Calculated properties

| Compound | Symmetry | Case | Theory | Remark | Result | lab value |
|---|---|---|---|---|---|---|
| Ni3AgAu2In6 | R-3 | - | BEEF-vdW | - | V/N 21.2 Å3/atom | - |
| Zr2MoAg intermetallic | P4/mmm | - | HSE06 hybrid DFT | - | density of states N(E) averaged over approximately EF ± 0.2 eV 0.657 states/eV per atom; ⟨vF⟩ 4.509 10⁵ m/s | - |
| K4H4TeS3 | P1 | - | r2SCAN meta-GGA | - | V/N 23.5 Å3/atom | - |
| Mg3Sc2 intermetallic | R-3m | - | SevenNet-l3i5 (machine-learned potential) | - | Voigt–Reuss–Hill shear modulus 16.61 GPa; Young's modulus (Voigt–Reuss–Hill average) 44.05 GPa; c11 67.69 GPa; c12 33.87 GPa; c13 23.57 GPa; c33 82.27 GPa | - |
| LiCu2VSe3S | Cm | - | HSE06 hybrid DFT | - | mean separation ⟨d⟩ between selenium and its 4 closest neighbors 2.429 Å; mean separation ⟨d⟩ between sulfur and its 4 closest neighbors 2.293 Å | - |
| Mo2RuIr5Al4 intermetallic | I4/mmm | [100] axis strained uniaxially by -0.8% | r2SCAN+SOC | - | density of states N(E) averaged over approximately EF ± 0.4 eV 0.293 states/eV per atom | - |
| CaCuO2 | P4/mmm | -1.5% uniaxial strain along [110] | WC | - | calculated electronic band gap 0.00 eV | unstrained CaCuO2 (P4/mmm): band gap = 1.5 eV |
| RuPd5 intermetallic | P-62m | - | HSE06 hybrid DFT | - | ΔEf 0.19 eV per atom | - |
| NbPd2Zn | Fmmm | on the lattice of VPd2Zn | DFT (PBEsol) | - | density of states N(E) averaged over approximately EF ± 0.4 eV 0.770 states/eV per atom; highest Γ-point phonon frequency of the simulation cell 272.0 cm-1 | - |
| CdZn4Te5 (cadmium zinc telluride) | R3m | - | HSE06 hybrid DFT | without LO-TO splitting | ω_max(Γ) 196 cm-1 | - |
| GdGeO | C2/m | in the unit cell of GdSiO | HSE06 hybrid DFT | - | net magnetization 0.00 Bohr magnetons per atom | - |
| ZrSi2 | P21/m | - | r2SCAN meta-GGA | - | V/N 16.8 Å3/atom | ZrSi2 (Cmcm): volume = 16.79 Å³/atom (diffraction) |
| RbCl2F | P4/mmm | +1% uniaxial strain along [100], other dimensions held | HSE06 hybrid DFT | - | mean nearest-neighbour distance 2.346 Å; d_min(Cl–first shell) 2.029 Å; d_max from Cl to its first coordination shell 2.029 Å | - |
| KRbSrCd2S4 | Cm | - | PET-OMat-S+D3(BJ) (machine-learned potential) | - | Voigt–Reuss–Hill shear modulus 14.49 GPa; Young's modulus (Voigt–Reuss–Hill average) 36.95 GPa; highest Γ-point phonon frequency of the simulation cell 297.4 cm-1; mixing enthalpy with respect to C2/m Rb2SrCd2S4 and C2/m K2SrCd2S4 1.361 meV/atom; Poisson's ratio (Voigt–Reuss–Hill average) 0.275; polycrystalline longitudinal sound velocity 3.507 km s⁻¹ | - |
| Sr2GaNbO6 | I4/m | - | DFT (PBEsol) | - | lowest zone-center optical phonon frequency (negative if imaginary) 16.58 cm-1; orientationally averaged electronic relative permittivity εr,∞ 4.818; long-wavelength refractive index n∞ averaged over polarisation directions 2.195; refractive index difference ne − no 0.013 | - |
| TiV2O4 | Imma | - | MACE-MPA-0 (machine-learned potential) | doubtful; without LO-TO splitting | ω_max(Γ) 633 cm-1 | - |